Calculated properties

| compound | symmetry | case | experiment | functional | remark | result |
|---|---|---|---|---|---|---|
| NbSi<sub>3</sub>C<sub>4</sub> | No. 156 | V<sub>C</sub><sup>0</sup> (site 1 of 4), 32-site supercell | - | PBE | - | DOS near E<sub>F</sub> (about ±0.4 eV) 0.306 states/eV per atom |
| Pt2GeSi | Pm | Au substituting for Pt (site 2 of 8), 1 in 16 | - | vdW-DF-cx | - | DOS near E<sub>F</sub> (about ±0.4 eV) 0.276 states/eV per atom |
| CuLi<sub>2</sub>O<sub>2</sub> | No. 71 | - | - | PBEsol | doubtful | DOS near E<sub>F</sub> (about ±0.4 eV) 0.442 states/eV per atom |
| Cd<sub>2</sub>SSe | No. 166 | Cl<sub>S</sub>, x_Cl = 25% | - | PBE | doubtful | DOS near E<sub>F</sub> (about ±0.4 eV) 0.098 states/eV per atom |
| inverse Heusler CoMn<sub>2</sub>Si | No. 216 | V<sub>Mn</sub><sup>0</sup> (next to 4 Mn and 4 Si), 32-site supercell | - | PBE | doubtful | DOS near E<sub>F</sub> (about ±0.4 eV) 0.584 states/eV per atom; net μ<sub>spin</sub> per cell 23 Bohr magnetons; largest local spin magnetic moment μ<sub>spin</sub> 2.841 Bohr magnetons |
| MoVO<sub>5</sub> | No. 85 | - | ordered moment = 0.41 μB (for V, 2 K, neutron powder diffraction) | vdW-DF-cx | - | DOS near E<sub>F</sub> (about ±0.4 eV) 0.153 states/eV per atom; spin polarization near the Fermi level 39.29 %; largest local spin magnetic moment μ<sub>spin</sub> 0.801 Bohr magnetons |
| FeS | - | two-dimensional crystal | - | PBEsol | - | DOS near E<sub>F</sub> (about ±0.4 eV) 0.567 states/eV per atom |
| Ti2CuAl | Pmmm | - | - | LDA | - | DOS near E<sub>F</sub> (about ±0.4 eV) 0.968 states/eV per atom |
| AlNbTiC | No. 187 | N<sub>C</sub>, x_N = 12.5% | - | r²SCAN | - | DOS near E<sub>F</sub> (about ±0.4 eV) 0.341 states/eV per atom |
| SrPtSi | P213 | neutral Sr vacancy, 24-atom cell | - | PBE | - | DOS near E<sub>F</sub> (about ±0.4 eV) 0.353 states/eV per atom |
| Si<sub>2</sub>GeSn | No. 156 | Bi<sub>Sn</sub> (next to 3 Ge and 1 Si), x_Bi = 12.5% | - | PBE | - | DOS near E<sub>F</sub> (about ±0.4 eV) 0.143 states/eV per atom |
| 1T-PtTe<sub>2</sub> | - | Te<sub>Pt</sub><sup>0</sup>, 27-site supercell | - | PBEsol | - | DOS near E<sub>F</sub> (about ±0.4 eV) 0.431 states/eV per atom |
| Al<sub>2</sub>CuAg | No. 10 | - | - | r²SCAN | - | DOS near E<sub>F</sub> (about ±0.4 eV) 0.316 states/eV per atom |
| Ir<sub>3</sub>NiGe<sub>2</sub>Si<sub>2</sub> | No. 42 | - | - | PBE | - | DOS near E<sub>F</sub> (about ±0.4 eV) 0.482 states/eV per atom |
| NiAs-type PtSn | P63/mmc | Au substituting for Pt, 1 in 16 | - | rSCAN | - | DOS near E<sub>F</sub> (about ±0.4 eV) 0.347 states/eV per atom |
| hexagonal GeSb<sub>2</sub>Te<sub>4</sub> | - | - | - | optB88-vdW | - | DOS near E<sub>F</sub> (about ±0.4 eV) 0.478 states/eV per atom |
| zinc-blende GaBi | F-43m | neutral O interstitial, 32-atom cell | - | AM05 | doubtful | DOS near E<sub>F</sub> (about ±0.4 eV) 0.213 states/eV per atom |
| CuPd3 | Pm-3m | - | - | PBEsol | - | DOS near E<sub>F</sub> (about ±0.4 eV) 0.936 states/eV per atom; mixing energy relative to Pd and Cu in the Fm-3m structure -65.73 meV/atom |
| MoNbTe<sub>4</sub> | No. 187 | V<sub>Nb</sub><sup>0</sup>, 24-site supercell | - | optB88-vdW | - | DOS near E<sub>F</sub> (about ±0.4 eV) 0.412 states/eV per atom |
| Ti<sub>3</sub>HfSi<sub>4</sub> | No. 6 | Al<sub>Si</sub> (site 1 of 4), x_Al = 25% | - | LDA+SOC | - | DOS near E<sub>F</sub> (about ±0.4 eV) 0.512 states/eV per atom |
| C15 Zn<sub>2</sub>Mg | - | V<sub>Mg</sub><sup>0</sup>, 24-site supercell | - | rSCAN | doubtful | DOS near E<sub>F</sub> (about ±0.4 eV) 0.268 states/eV per atom |
| Sr4Li4Al3Sn | P3m1 | - | - | PBEsol | - | DOS near E<sub>F</sub> (about ±0.4 eV) 0.587 states/eV per atom |
| SnPtSSe3 | P3m1 | - | - | r²SCAN | - | DOS near E<sub>F</sub> (about ±0.4 eV) 0.137 states/eV per atom |
| CsO<sub>2</sub> | No. 139 | ε<sub>biaxial</sub> = -2%, strain plane (001) | - | LDA | - | DOS near E<sub>F</sub> (about ±0.4 eV) 1.399 states/eV per atom |
| TiVGe2Si2 | F222 | - | - | PBEsol | - | DOS near E<sub>F</sub> (about ±0.4 eV) 0.384 states/eV per atom |
| TiHfN | No. 65 | Pb<sub>Hf</sub>, x_Pb = 25% | - | LAK | - | DOS near E<sub>F</sub> (about ±0.4 eV) 0.463 states/eV per atom |
| KNb4O5F | P4/mmm | B substituting for O (4-fold site), 10% B | - | LAK | - | DOS near E<sub>F</sub> (about ±0.4 eV) 0.258 states/eV per atom |
| Ti9WGe6 | Amm2 | - | - | PBEsol | - | DOS near E<sub>F</sub> (about ±0.4 eV) 0.794 states/eV per atom |
| NiTiSi<sub>2</sub> | No. 59 | V<sub>Ti</sub><sup>0</sup>, 32-site supercell | - | PBE | - | DOS near E<sub>F</sub> (about ±0.4 eV) 0.467 states/eV per atom |
| GaNi<sub>2</sub>Mg | No. 225 | Mn<sub>Mg</sub>, on 1 of 8 sublattice sites | - | PBEsol | - | DOS near E<sub>F</sub> (about ±0.4 eV) 0.581 states/eV per atom; spin polarization near the Fermi level -5.68 %; net μ<sub>spin</sub> per cell 4.298 Bohr magnetons; largest local spin magnetic moment μ<sub>spin</sub> 3.234 Bohr magnetons |
| W | No. 229 | B<sub>i</sub><sup>0</sup>, 32-site supercell | - | MS2 | - | DOS near E<sub>F</sub> (about ±0.4 eV) 0.483 states/eV per atom |
| C40 NbSi<sub>2</sub> | - | - | - | optB88-vdW | - | DOS near E<sub>F</sub> (about ±0.4 eV) 0.329 states/eV per atom |